Calculated properties

We ran HSE06+D3 on cubic AgCs2F6Ga [Fm-3m, No. 225] and found that its ΔH_f is -2.6 eV per atom.

We ran r²SCAN+rVV10 on tetragonal AgCuHgS4Si [I-4, No. 82] and found that its ΔH_f is -0.5 eV per atom.

We ran DFT (r2SCAN) on orthorhombic Cs2HfO3 [Cmcm, No. 63] and found that its ΔH_f is -2.7 eV per atom.

When YAs (Fm-3m) is measured, the formation enthalpy is -77.4 kcal/mol (NaCl structure). We ran DFT (r2SCAN) on NaCl-type yttrium monoarsenide and found that its ΔH_f is -1.8 eV per atom.

As measured, Pb3V2O8 (P21/c) has a formation enthalpy of -2374 kJ/mol, or -1.893 eV/atom (298 K). We ran hybrid DFT (HSE06) on Pb3V2O8 [C2] and found that its ΔH_f is -1.9 eV per atom.

We ran HSEsol on trigonal Br2La2Pb [P-3m1, No. 164] and found that its ΔH_f is -1.6 eV per atom.

We ran r²SCAN+rVV10 on monoclinic RhSSn [P21/c, No. 14] and found that its ΔH_f is -0.6 eV per atom.

When orthorhombic Hg2S3Zn [Cmc21, No. 36] is calculated with r²SCAN+rVV10, the ΔH_f is -0.5 eV per atom.

Measurements on Al2TiZn (alloy, Pm-3m) find a formation enthalpy of -140 kJ/mol (300 K, direct drop calorimetry). When tetragonal Al2TiZn [P4/mmm, No. 123] is calculated with r²SCAN+rVV10, the ΔH_f is -0.4 eV per atom.

When monoclinic Ba3Bi2NbO9 [C2/m, No. 12] is calculated with r²SCAN+rVV10, the ΔH_f is -2.5 eV per atom.

When TiCrB4 [P6/mmm] is calculated with DFT (r2SCAN), the ΔH_f is -0.7 eV per atom.

We ran r²SCAN+rVV10 on tetragonal AgCu2SbTe4 [I-42m, No. 121] and found that its ΔH_f is 0.0 eV per atom.

We ran r²SCAN+rVV10 on tetragonal Be2CuGaSe4 [I-42m, No. 121] and found that its ΔH_f is -0.7 eV per atom.

We ran hybrid DFT (HSE06) on double perovskite Ba2MgO6Te and found that its ΔH_f is -2.3 eV per atom.

When tetragonal Ga5Zr4 [I4/mmm, No. 139] is calculated with DFT (r2SCAN), the ΔH_f is -0.5 eV per atom.

We ran DFT (r2SCAN) on tetragonal Cu6ScSi2 [P4/mmm, No. 123] and found that its ΔH_f is -0.3 eV per atom.

When cubic La2O4Sr [Fd-3m, No. 227] is calculated with hybrid DFT (HSE06), the ΔH_f is -3.3 eV per atom.

We ran r²SCAN+rVV10 on orthorhombic C4Hf6Pt [Cmcm, No. 63] and found that its ΔH_f is -1.1 eV per atom.

We ran HSEsol on CaGe3Se4 [Pm] and found that its ΔH_f is -0.7 eV per atom.

In experiments on HfSi (Pnma), the formation enthalpy is -142.26 kJ/mol. We ran DFT (r2SCAN) on FeB-type hafnium monosilicide and found that its ΔH_f is -0.9 eV per atom.

When orthorhombic Gd2O5Ti is calculated with DFT (r2SCAN), the ΔH_f is -3.7 eV per atom.

When monoclinic Hg3S2Te [Cc, No. 9] is calculated with r²SCAN+rVV10, the ΔH_f is -0.2 eV per atom.

In experiments on HfC (Fm-3m), the formation enthalpy is -209.6 kJ/mol. When rock-salt hafnium(IV) carbide [Fm-3m, No. 225] is calculated with DFT (r2SCAN), the ΔH_f is -1.1 eV per atom.

Experimentally, Mo2N (I41/amd) has a formation enthalpy of -81.9 kJ/mol (at 298 K, by combustion calorimetry). We ran DFT (r2SCAN) on tetragonal Mo2N (dimolybdenum nitride) [I41/amd, No. 141] and found that its ΔH_f is -0.3 eV per atom.

When defect chalcopyrite cadmium gallium telluride is calculated with hybrid DFT (HSE06), the ΔH_f is -0.5 eV per atom.

We ran DFT (r2SCAN) on tetragonal F6OYb4 [P42/nmc, No. 137] and found that its ΔH_f is -3.9 eV per atom.

We ran DFT (r2SCAN) on BaRhIn2 [Cmcm] and found that its ΔH_f is -0.6 eV per atom.

We ran DFT (r2SCAN) on cubic Ag2CdMg [Fm-3m, No. 225] and found that its ΔH_f is -0.2 eV per atom.

When triclinic Cr6O11 [P-1, No. 2] is calculated with DFT (r2SCAN), the ΔH_f is -2.3 eV per atom.

We ran r²SCAN+rVV10 on Ta6W5Os [Immm] and found that its ΔH_f is -0.2 eV per atom.

We ran HSE06+D3 on monoclinic CF3N2O3S2Se2 [P21/c, No. 14] and found that its ΔH_f is -0.7 eV per atom.

When orthorhombic AlCY [Cmcm, No. 63] is calculated with DFT (r2SCAN), the ΔH_f is -0.5 eV per atom.